PET-OMat-S (machine-learned potential) predicts that Mo4AlPt3 (Amm2, orthorhombic) has a lowest optical phonon at the zone centre (negative if imaginary) of 83.49 cm⁻¹. SevenNet-0 (machine-learned potential) predicts that Hf3S5Te (P3m1, trigonal) (remark: doubtful: it includes the strain energy of another functional's geometry) has a formation energy of -1.44 eV per atom. r2SCAN meta-GGA gives MnRu2Bi (Immm) a lattice constant a of 4.478 Å, a lattice constant b of 4.478 Å, a lattice constant c of 6.333 Å, a density of 12.19 g/cm³, a mean distance to the nearest neighbour of 2.742 Å and a mean distance from Ru to its 8 nearest neighbours of 2.742 Å. r2SCAN+D3(BJ)-ATM gives Zr3S3SeTe2 (P31m, trigonal) a volume of 26.4 Å³ per atom. DFT-LDA gives KGaH2 (Cmcm, orthorhombic) a formation energy of -0.33 eV per atom. r2SCAN meta-GGA gives MnCo2FeN (P4/mmm, tetragonal) a volume of 10.8 Å³ per atom. DFT (PBEsol) gives LiInSnTe3Se (P1, triclinic) a formation energy of -0.42 eV per atom. DFT (PBEsol) predicts that RhCu2 (I4/mmm, tetragonal) has a formation energy of 0.08 eV per atom. Experiment gives BaSnO3 (Pm-3m) an electronic permittivity of 3.3 (single crystal, 298 K, flux-grown). Experiment gives BaSnO3 (cubic perovskite, Pm-3m) a refractive index of 1.92 (single crystal, at 1800 nm). DFT (PBEsol) gives barium stannate (R-3, rhombohedral) a lowest optical phonon at the zone centre (negative if imaginary) of 99.96 cm⁻¹, a mean electronic relative permittivity of 4.125, a long-wavelength refractive index (mean over directions) of 2.031 and a birefringence (extraordinary less ordinary index) of -0.078. r2SCAN meta-GGA gives CdCu2O3 (Pmmn, orthorhombic) (remark: doubtful: a missing or small moment may come from starting with too little spin, or none) a density of states within about 0.4 eV of the Fermi level of 0.285 states/eV per atom. r2SCAN meta-GGA predicts that HfPtHg (P21/m, monoclinic) has a lattice constant a of 4.756 Å, a lattice constant b of 5.748 Å, a lattice constant c of 4.754 Å, a density of 16.95 g/cm³, a mean distance to the nearest neighbour of 2.787 Å and a mean distance from Hg to its 12 nearest neighbours of 3.060 Å. HSEsol gives NiSn (P63/mmc, hexagonal) (+1.5% [0001] uniaxial strain, lateral dimensions fixed) a density of states within about 0.2 eV of the Fermi level of 0.391 states/eV per atom, a mean Fermi velocity of 9.428 10⁵ m/s, an energy relative to the unstrained cell of 2.411 meV/atom and a uniaxial stress, positive in tension of 3.060 GPa. HSE06 hybrid DFT predicts that BaAl2H2 (P-3m1, trigonal) has an elastic constant C33 of 51.95 GPa, an elastic constant C44 of 41.36 GPa, a Poisson's ratio (Hill average) of 0.149, a longitudinal speed of sound in a polycrystal of 5.174 km/s, a transverse speed of sound in a polycrystal of 3.323 km/s and an elastic Debye temperature of 411.4 K. MACE-MPA-0 (machine-learned potential) gives ScCo3B2 (P6/mmm, hexagonal) (+3% [11-20] uniaxial strain, lateral dimensions fixed) (remark: without LO-TO splitting) a highest zone-center phonon of 672 cm⁻¹. DFT (PBEsol) predicts that Sr2PbSnO6 (P21/c, monoclinic) has a transverse speed of sound in a polycrystal of 2.994 km/s and an elastic Debye temperature of 413.2 K. HSE12s+SOC gives Ta2Se3 (P21/m, monoclinic) a calculated band gap of 0.00 eV. TASK predicts that wolframite-type scandium tantalate (-1% [100] uniaxial strain) has a calculated smallest direct gap of 5.237 eV. DFT (PBEsol) predicts that RbRhTe2 (R-3m, rhombohedral) (remark: doubtful: two programs disagree under PBEsol) has an electron effective mass of 0.18 electron masses. EAM (force field) gives Co2Pt2Al (C2/m, monoclinic) (remark: without LO-TO splitting) a highest zone-center phonon of 303 cm⁻¹. LMBJ gives MgZn5O6 (P31m) a hole mass (harmonic mean over directions) of 1.238 m_e. r2SCAN0 gives Al4P2AsSb (R3m, rhombohedral) a calculated band gap of 1.69 eV. TM predicts that Sc4Al3GaO12 (P-1, triclinic) has a calculated band gap of 4.72 eV. DFT (PBEsol) predicts that Y2O2ClBr (P4mm) (remark: doubtful) has a lattice constant c of 7.553 Å. PBEsol+SOC predicts that sodium nickel oxide (P21/c, monoclinic) has a magnetic moment of 0.25 μB per atom. DFT-LDA gives Pt3Zn (P4/mmm, tetragonal) a density of states within about 0.2 eV of the Fermi level of 0.976 states/eV per atom and a mean Fermi velocity of 4.006 10⁵ m/s. HISS predicts that delafossite copper aluminum oxide (R-3m, rhombohedral) (+3% (10-10) biaxial strain) has a calculated band gap of 4.00 eV. HSE06 hybrid DFT gives Ag4SnSb (P4/mmm, tetragonal) (+0.5% (110) biaxial strain) (remark: doubtful: the k-mesh, or the interpolation on it, may be too coarse) a lowest optical phonon at the zone centre (negative if imaginary) of 43.70 cm⁻¹. r2SCAN meta-GGA predicts that Ge2Sn4Se5Te (P3m1) has a volume of 27.3 Å³ per atom. r2SCAN meta-GGA gives CdZn3S2Se2 (Amm2, orthorhombic) a calculated band gap of 1.66 eV. PET-OMat-S (machine-learned potential) predicts that Cu7Ge (Fm-3m, cubic) has a shear modulus (Hill average) of 41.07 GPa, a Young's modulus (Hill average) of 111.0 GPa, an elastic constant C11 of 153.4 GPa, an elastic constant C12 of 109.1 GPa, an elastic constant C44 of 62.07 GPa and a Poisson's ratio (Hill average) of 0.351. DFT (PBEsol) gives InGa5BSb7 (R3m, rhombohedral) a volume of 27.8 Å³ per atom. When FePt3 (Pm-3m) is measured, the volume is 14.42 Å³/atom (diffraction). r2SCAN meta-GGA predicts that FePt3 (P4/mmm, tetragonal) has a volume of 14.7 Å³ per atom.